Y2Sc2InN5 (I4/mmm) by PET-MAD-S 1.6 (machine-learned potential) -> elastic constant C44 124.2 GPa, Poisson's ratio (Hill average) 0.203, longitudinal speed of sound in a polycrystal 7.556 km/s, transverse speed of sound in a polycrystal 4.614 km/s, elastic Debye temperature 644.6 K
ordered NbW0.5Mo0.5S4 (Pmm2, #25), substitutional Se on the S site (next to 1 Nb and 2 W), site fraction 1/16 by PBE+D3(BJ) -> substitution energy 0.51 eV
Rb2Hf2O5 (P4/mmm), neutral Rb vacancy (20-fold site), 36-atom cell by DFT (PBEsol) -> mean outward shift of the defect site's first shell of neighbours 0.000 Å, largest shift of a host atom 0.095 Å
A15 Mo3Al (Pm-3n) by DFT (PBE) -> lattice constant a 4.969 Å; vs experimental value: a = 4.95 Å (A15)
CoFe (Cmmm, #65), (100) surface plane, 4.2 Å slab by DFT (PBEsol) -> surface energy 2.95 J/m2
NbSe2 (P63/mmc, #194), nanosheet, number of layers: 3 by DFT (PBE) -> density of states within about 0.2 eV of the Fermi level 0.863 states/eV per atom
ordered Sn0.5Ge1.5SiN4 (Pm, #6), neutral missing N atom (site 2 of 8), 28-atom simulation cell, with respect to the elemental phases by DFT (PBE) (remark: doubtful: it includes the strain energy of another functional's geometry) -> formation energy 1.57 eV
Fe5Mn (C2/m, #12), (100) surface plane, 10.2 Å slab by MEAM (force field) -> surface energy 2.29 J/m2
ordered GaTe0.5Se0.5 (P3m1, #156), nanosheet, number of layers: 3 by HSE06@PBE (remark: doubtful) -> electron affinity 3.60 eV
rock-salt PbSe (Fm-3m) by DFT (PBEsol) -> theoretical smallest direct gap 0.354 eV; vs experimental value: smallest direct gap = 0.29 eV (rocksalt, 300 K, direct)
ordered Cd0.2Zn0.8S0.6Se0.4 (Cm, #8) by MS2 -> theoretical widest gap near the Fermi level 1.632 eV, theoretical gap between filled and empty levels 1.632 eV
GaS, substitutional Te on the S site in a sheet, site fraction 1/18 by DFT (PBE) (remark: doubtful) -> electron affinity 3.88 eV
Al2InN4Y (P3m1, #156), (11-20) surface plane, 5.1 Å slab by DFT (PBE) -> mean distance to the nearest neighbour 1.933 Å, distance between the film's outermost nuclei 3.863 Å, shortest distance between two atoms 1.804 Å
ordered Cd0.5Hg0.5Te (P3m1, #156) by SevenNet-l3i5 (machine-learned potential) -> volume 36.8 Å³/atom
Mn (Fm-3m), (001) surface, 14.0 Å film by DFT (PBE) (remark: doubtful) -> surface energy 3.42 J/m2
Fe2MnO4 (I41/amd, #141), substitutional Cr on the Fe site, site fraction 1/8 by r2SCAN meta-GGA -> theoretical gap between filled and empty levels 0.000 eV
ordered In0.5Ga0.25Al0.25As0.5P0.5 (Pmm2, #25) by DFT (PBE) -> shear modulus (Hill average) 34.96 GPa, Young's modulus (Hill average) 88.30 GPa, energy of mixing from In2GaAlAs4 and In2GaAlP4 in the Pmm2 structure 7.549 meV/atom, Poisson's ratio (Hill average) 0.263, Vickers hardness (empirical estimate) 5.279 GPa, longitudinal speed of sound in a polycrystal 4.924 km/s
ordered IrAl0.75Ga0.25 (Im-3m, #229) by PET-OMAD-S (machine-learned potential) -> volume 13.4 Å³/atom
ordered Na0.75Li0.25I (Pm-3m, #221) by DFT (PBE) -> volume 33.1 Å³/atom
Co, (0001) slab, roughly 14 Å in thickness, outermost Co sites occupied by Ni by r2SCAN meta-GGA -> work function 4.68 eV
Sb2Se3, sheet by PBE+D3(BJ) -> electron affinity 4.79 eV
HgAlInSe4 (C2) by PBE+D3 (remark: doubtful: it includes the strain energy of another functional's geometry) -> energy of mixing from HgIn2Se4 and HgAl2Se4 in the I-4 structure 1.305 meV/atom
CsTlClBr (P4mm) by DFT (PBE) -> lattice constant a 4.856 Å, lattice constant c 7.310 Å
Mo2W (P-3m1, #164), (0001) surface plane, 5.4 Å slab by r2SCAN+rVV10 (remark: doubtful: it includes the strain energy of another functional's geometry) -> surface energy 3.69 J/m2
HfZrSe4 (C2/m), sheet, 2 layers by DFT (PBE) -> ionization energy 5.46 eV
CoSi2, (111) slab, roughly 12 Å in thickness, outermost Si sites occupied by Cu by PW91 -> work function 4.06 eV
Mg3ZnS4 (P-6m2), (11-20) surface, 10.6 Å film by DFT (PBEsol) -> mean distance to the nearest neighbour 2.391 Å, distance between the film's outermost nuclei 8.796 Å, shortest distance between two atoms 2.269 Å
vacancy-ordered double perovskite Cs2PtBr6 (Fm-3m), (110) surface, 3.8 Å film by DFT (PBEsol) -> ionization energy 6.26 eV
Sb2SeTe2 (R3m, #160), nanosheet, 1 monolayer by HSE06@PBE -> theoretical band gap 1.18 eV; vs experimental value: bulk Sb2SeTe2 (alloy, R-3m): band gap = 0.38 eV (4.2 K, infrared transmission)
NiAs-type CrSb, (10-10) surface plane, 3.5 Å slab by PET-OMat-S (machine-learned potential) -> surface energy 0.86 J/m2
Nb2O5 (Pmmn), (010) surface, 19.3 Å film by MACE-MPA-0+D3(BJ) (machine-learned potential) -> surface energy 0.91 J/m2
NNbO (I41md, #109), (100) surface plane, 7.8 Å slab by HSE06@PBE -> theoretical smallest direct gap 2.958 eV; vs experimental value: NNbO (P21/c): band gap = 2.3 eV (film, 40 nm, (100) face, absorption edge from transmittance and reflectance)